Computed values

* L12 TiIr3 (space group Pm-3m): optB88-vdW DOS within ~0.4 eV of EF 0.755 states/eV per atom
* ordered Ba0.5Ca0.5Mg (space group C2/m, #12): TM DOS within ~0.4 eV of EF 0.909 states/eV per atom
* Ti2Bi5Se12 (space group C2/m, #12): r2SCAN+rVV10 DOS within ~0.4 eV of EF 0.352 states/eV per atom
* L10 CoPt: r²SCAN DOS within ~0.4 eV of EF 0.829 states/eV per atom, spin polarisation in the vicinity of the Fermi level -63.97 %, largest on-site spin moment 2.171 μ_B; vs experimental value: ordered moment = 1.7 μB (for Co, on a powder)
* silver(II) hexafluoroantimonate (space group P-1, #2): HSE06+D3(BJ) DOS within ~0.4 eV of EF 0.163 states/eV per atom
* Ni3PtN (space group Pm-3m, #221): r²SCAN DOS within ~0.4 eV of EF 1.243 states/eV per atom
* HfTi4VN6 (space group P4/mmm, #123): mBEEF DOS within ~0.4 eV of EF 0.509 states/eV per atom
* Y2Zr2Ir4AlGa (space group C222): r²SCAN DOS within ~0.4 eV of EF 0.657 states/eV per atom, maximum zone-centre phonon frequency ω_max of the modelled cell 356.6 cm-1
* In3SnPb2Sb3 (space group R3, #146): HSE DOS within ~0.4 eV of EF 0.341 states/eV per atom, GH 17.47 GPa, VRH-averaged elastic modulus E 44.18 GPa, maximum zone-centre phonon frequency ω_max of the modelled cell 129.7 cm-1, mixing energy relative to InSnSb and InPbSb in the P3m1 structure 4.166 meV/atom, Voigt-Reuss-Hill Poisson ratio ν_VRH 0.264
* ordered PtSi0.5Ge0.5 (space group Pmc2_1, #26): r2SCAN+SOC DOS within ~0.4 eV of EF 0.244 states/eV per atom, mixing energy relative to PtSi and PtGe in the Pnma structure 14.81 meV/atom
* Rb2In2PbSn (space group P4mm, #99): MS-PBEl (remark: doubtful) DOS within ~0.4 eV of EF 0.289 states/eV per atom
* CsCl-type ScRu: vdW-DF2 DOS within ~0.4 eV of EF 0.827 states/eV per atom
* Ca2Co2BSi (space group C2/m, #12): LDA DOS within ~0.4 eV of EF 0.561 states/eV per atom
* Cr2NiPtN (space group P4/mmm): r²SCAN DOS within ~0.4 eV of EF 0.811 states/eV per atom, spin polarisation in the vicinity of the Fermi level 42.56 %
* Hf2N (space group P42/mnm): r2SCAN+SOC DOS within ~0.4 eV of EF 0.380 states/eV per atom
* Zr2SnPtTe8 (space group P3m1, #156): r2SCAN+rVV10 DOS within ~0.4 eV of EF 0.298 states/eV per atom
* ordered RuRh2In2.5Ga0.5 (space group I4mm, #107): GGA-PBEsol DOS within ~0.4 eV of EF 0.427 states/eV per atom
* MgHfZrIn3 (space group I4/mmm, #139): r2SCAN+D3(BJ)-ATM DOS within ~0.4 eV of EF 0.472 states/eV per atom
* ordered Ba0.5Ca1.5SnBi (space group Fmmm, #69): GGA-PBEsol DOS within ~0.4 eV of EF 0.486 states/eV per atom, GH 17.95 GPa, VRH-averaged elastic modulus E 46.51 GPa, maximum zone-centre phonon frequency ω_max of the modelled cell 173.0 cm-1, Voigt-Reuss-Hill Poisson ratio ν_VRH 0.296, vL (polycrystal) 3.154 km/s
* BaTiRhP2 (space group F222, #22): r2SCAN-L DOS within ~0.4 eV of EF 0.463 states/eV per atom
* Ge7Si5C2 (space group R3m): r2SCAN+SOC DOS within ~0.4 eV of EF 0.073 states/eV per atom
* ZnHgAl (space group P4/nmm, #129): r2SCAN+D3(BJ) (remark: doubtful) DOS within ~0.4 eV of EF 0.279 states/eV per atom
* ZnHfSb (space group P4/nmm, #129): HSE DOS within ~0.4 eV of EF 0.305 states/eV per atom
* Au2GeTe3 (space group Cmc2_1, #36): LDA DOS within ~0.4 eV of EF 0.349 states/eV per atom
* dizirconium carbide (space group Fd-3m, #227), on the lattice of Ti2C: HSE DOS within ~0.4 eV of EF 0.400 states/eV per atom
* Zr3Ti6CN2 (space group C2/m, #12), +2.4% biaxial strain in the (001) plane: AM05 DOS within ~0.4 eV of EF 0.741 states/eV per atom, strain energy per atom 14.43 meV/atom, average in-plane stress (σxx + σyy)/2 (tensile > 0) 6.233 GPa
* ordered YNi2GeSb0.5As0.5 (space group Amm2, #38): r²SCAN DOS within ~0.4 eV of EF 0.478 states/eV per atom, GH 43.87 GPa, VRH-averaged elastic modulus E 117.4 GPa, maximum zone-centre phonon frequency ω_max of the modelled cell 270.5 cm-1, mixing energy relative to YNi2GeAs and YNi2GeSb in the I4mm structure -0.442 meV/atom, Voigt-Reuss-Hill Poisson ratio ν_VRH 0.338
* NiPtCu2 (space group C2/m, #12): r²SCAN DOS within ~0.4 eV of EF 0.726 states/eV per atom, spin polarisation in the vicinity of the Fermi level -42.26 %, maximum zone-centre phonon frequency ω_max of the modelled cell 275.7 cm-1, largest on-site spin moment 0.488 μ_B
* La3Y3Bi3Te2Se (space group Cm, #8), at 2 GPa: LDA DOS within ~0.4 eV of EF 0.484 states/eV per atom
* BeCdSn2Sb3As (space group Cm, #8): HSE DOS within ~0.4 eV of EF 0.048 states/eV per atom, mixing energy relative to BeCdSn2As4 and BeCdSn2Sb4 in the I-42m structure 10.93 meV/atom
* Ba2MgAgAu4Zn4 (space group C2/m, #12): HSE DOS within ~0.4 eV of EF 0.369 states/eV per atom
* Ba2Cu3O5 (space group Cmmm, #65): HSE DOS within ~0.4 eV of EF 0.215 states/eV per atom